Simulation summary

Formula & Symmetry & System & measured & Functional & Remark & Result \\
\hline
alpha-AlF$_{3}$ & R$\bar{3}$c, rhombohedral & - & band gap = 11.0 eV (approximate value) & DFT-r2SCAN & - & calculated minimum vertical band gap 9.080 eV \\
Pd$_{3}$Si$_{2}$ & P$\bar{6}$m2, hexagonal & - & - & DFT (LDA) & - & density of states N(E) averaged over approximately E$_{F}$ ± 0.2 eV 0.472 states/eV per atom \\
wurtzite GaP & P6$_{3}$mc, hexagonal & - & GaP (zincblende, F-43m): static permittivity = 11.1 (300 K) & DFT-PBE & doubtful & total (electronic + ionic) dielectric constant 12.5 \\
CoNi$_{3}$Si$_{8}$ & Cmmm, orthorhombic & +1% biaxial strain in the (001) plane & - & GFN1-xTB (tight binding) & - & mean atomic volume 14.7 Å³/atom \\
TaW2Mo2 & C2/m & +1.6% biaxial strain in the (001) plane, other dimensions held & - & DFT-PBEsol & - & density of states N(E) averaged over approximately E$_{F}$ ± 0.2 eV 0.444 states/eV per atom; strain energy per atom 15.44 meV atom⁻¹; mean in-plane stress σ$_{∥}$ (positive = tensile) 9.569 GPa \\
HfZrTi2O8 & Cm & -2% uniaxial strain along [010] & - & DFT-r2SCAN & - & lowest zone-centre optic mode frequency (negative when imaginary) 100.4 1/cm; average ε$_{∞}$ 4.504; directionally averaged long-wavelength refractive index 2.122 \\
Ge$_{3}$C & P3m1, trigonal & - & - & DFT-PBEsol & - & formation energy per atom 0.58 eV per atom \\
K$_{2}$NbBiO$_{6}$ & Fm$\bar{3}$m, cubic & - & - & SevenNet-l3i5 (machine-learned potential) & without LO-TO splitting & maximum zone-center phonon frequency (no LO-TO splitting) 772 1/cm \\
rutile HfO$_{2}$ & - & - & HfO2 (phase not stated): band gap = 5.68 eV & DFT-r2SCAN & - & calculated bandgap 4.29 eV \\
tetragonal Bi$_{2}$Pd & - & +2.4% biaxial strain in the (001) plane & unstrained Bi2Pd (tetragonal beta phase, I4/mmm): a = 3.369, c = 12.98 Å (single crystal, X-ray diffraction); unstrained Bi2Pd (β, I4/mmm): density = 11.87 g/cm³ (X-ray density) & PBE+D3(BJ) & - & a-axis length 3.455 angstrom; unit-cell edge length c 12.33 angstrom; crystallographic density D$_{x}$ 11.83 g/cm³; average distance from each atom to its closest neighbor 2.984 angstrom; minimum first-shell coordination distance d$_{min}$ of Pd 2.984 angstrom; first-shell Pd bond distance (max.) 2.984 angstrom \\
HfGa$_{4}$ & Im$\bar{3}$m, cubic & - & - & DFT-PBEsol & - & density of states N(E) averaged over approximately E$_{F}$ ± 0.4 eV 0.999 states/eV per atom \\
high cristobalite (SiO$_{2}$) & - & +2.4% uniaxial strain along [001] & unstrained SiO2 (amorphous, fused silica): band gap = 9.0 eV (298 K) & DFT-PBE & - & calculated bandgap 5.32 eV \\
CuO & P4/nmm, tetragonal & - & - & DFT-HSE06 & - & calculated bandgap 0.00 eV \\
NaGdO2 & I41/amd & +3% biaxial strain in the (001) plane, other dimensions held & - & DFT-PBE & - & magnetic moment 1.75 μB per atom \\
Ag$_{5}$CuSn$_{2}$ & Pm, monoclinic & -1.2% uniaxial strain along [001] & - & DFT-PBE & - & first-shell Ag bond distance (max.) 3.091 angstrom; ⟨ε$_{⊥}$⟩ 0.435 % \\
InMnF4 & P-43m & - & - & revPBE & - & max. atomic spin moment m$_{s}$ 4.426 μB \\
EuBi$_{3}$ & P4/mmm, tetragonal & - & - & optB88-vdW+U & doubtful & density of states N(E) averaged over approximately E$_{F}$ ± 0.4 eV 0.539 states/eV per atom \\
Sc2SeTe2 & R-3m & - & - & r2SCAN+rVV10 & doubtful: it includes the strain energy of another functional's geometry & formation energy per atom -1.54 eV per atom \\
Ti2VCN2 & P3m1 & - & - & r2SCAN+rVV10 & - & density of states N(E) averaged over approximately E$_{F}$ ± 0.2 eV 0.450 states/eV per atom \\
ScSbSeTe2 & - & sheet & - & DFT (LDA) & - & E$_{vac}$ − E$_{CBM}$ 4.50 eV \\
La$_{7}$Ir$_{3}$ & P6$_{3}$mc, hexagonal & - & band gap = 0 eV (a metal, no gap) & DFT-r2SCAN & - & calculated bandgap 0.00 eV \\
CaZrGa$_{2}$Si$_{2}$ & Imm2, orthorhombic & - & - & DFT-PBE & - & formation energy per atom -0.38 eV per atom \\
rock-salt SrS & Fm-3m & - & band gap = 4.1 eV & GW (G0W0 from PBE) & - & calculated bandgap 4.08 eV \\
CaCo$_{2}$As$_{2}$ & I4/mmm, tetragonal & - & - & SCAN & doubtful: it includes the strain energy of another functional's geometry & formation energy per atom -0.64 eV per atom \\